{"formula": "MgPt3O6", "sg": "Cmmm", "xc": "HSE06", "theoretical least direct gap [eV]": 1.38}
{"formula": "CsRb2Au3Bi2", "sg": "R-3m", "xc": "HSE06", "theoretical least direct gap [eV]": 1.57, "theoretical band gap with spin-orbit coupling [eV]": 1.27}
{"formula": "Y2ZrN2S2", "sg": "Pnma", "xc": "r²SCAN+rVV10", "theoretical least direct gap [eV]": 2.33}
{"formula": "LaNbF7", "sg": "P-1", "xc": "r²SCAN+rVV10", "theoretical least direct gap [eV]": 0.67}
{"formula": "CuCoO3", "sg": "P-1", "xc": "r²SCAN+U+rVV10", "theoretical least direct gap [eV]": 1.11}
{"formula": "MgB2O4", "sg": "I422", "xc": "HSE06", "theoretical least direct gap [eV]": 7.78}
{"formula": "CuFeO2", "sg": "Pna2_1", "xc": "HSE06", "theoretical least direct gap [eV]": 2.08, "density [g/cm³]": 5.25, "energy above competing phases [meV/atom]": 100, "observed": "CuFeO2 (delafossite, R-3m): density 5.52 g/cm³ (synthetic)"}
{"formula": "V2MoO7", "sg": "Cc", "xc": "r²SCAN+U+rVV10", "theoretical least direct gap [eV]": 0.36}
{"formula": "Ag2SiO3", "sg": "P2_12_12_1", "xc": "HSE06", "theoretical least direct gap [eV]": 2.03, "theoretical band gap with spin-orbit coupling [eV]": 2.01}
{"formula": "ZrO(NO3)2", "sg": "C2/c", "xc": "r²SCAN+rVV10", "theoretical least direct gap [eV]": 3.62}
{"formula": "AlReO4", "sg": "I4_1md", "xc": "HSE06", "theoretical least direct gap [eV]": 0.49}
{"formula": "Mg3Mn2Ge2Te7", "sg": "P3m1", "xc": "HSE06", "theoretical least direct gap [eV]": 1.73}
{"formula": "Sr2ZnSeO6", "sg": "R-3", "xc": "r2SCAN", "theoretical least direct gap [eV]": 1.04}
{"formula": "CuMg2InSe4", "sg": "Cm", "xc": "HSE06", "theoretical least direct gap [eV]": 1.03, "theoretical band gap with spin-orbit coupling [eV]": 1.01}
{"formula": "Fr2InCmCl6", "sg": "Fm-3m", "xc": "HSEsol", "theoretical least direct gap [eV]": 3.66, "density [g/cm³]": 4.62, "energy above competing phases [meV/atom]": 44}
{"formula": "Cs3KLiInSn3", "sg": "Cc", "xc": "HSE06", "theoretical least direct gap [eV]": 1.18, "theoretical band gap with spin-orbit coupling [eV]": 1.17}
{"formula": "zeolite Li-A(BW) (LiAlSiO4·H2O)", "xc": "HSE06", "theoretical least direct gap [eV]": 6.73}
{"formula": "MgSnN2", "sg": "Pna21", "xc": "HSEsol", "theoretical least direct gap [eV]": 2.34, "density [g/cm³]": 5.22, "energy above competing phases [meV/atom]": -92, "observed": "MgSnN2 (alloy, Fm-3m): band gap 2.3 eV"}
{"formula": "Ga2SiN3", "sg": "Pmn2_1", "xc": "r2SCAN", "theoretical least direct gap [eV]": 2.27}
{"formula": "Be2TeSe", "sg": "I-42d", "xc": "HSE06", "theoretical least direct gap [eV]": 2.95}
{"formula": "CuZr2N3", "sg": "Pnma", "case": "no spin", "xc": "r2SCAN", "theoretical least direct gap [eV]": 0.86}
{"formula": "ordered W0.5Mo0.5N2", "sg": "P2_1", "xc": "r2SCAN", "theoretical least direct gap [eV]": 0.31}
{"formula": "AuGaTe2", "sg": "I-42m", "xc": "r²SCANh", "theoretical least direct gap [eV]": 1.29, "theoretical band gap with spin-orbit coupling [eV]": 1.16, "density [g/cm³]": 6.70, "energy above competing phases [meV/atom]": 44}
{"formula": "ScKr2F7", "sg": "P4mm", "xc": "HSE06", "theoretical least direct gap [eV]": 4.65}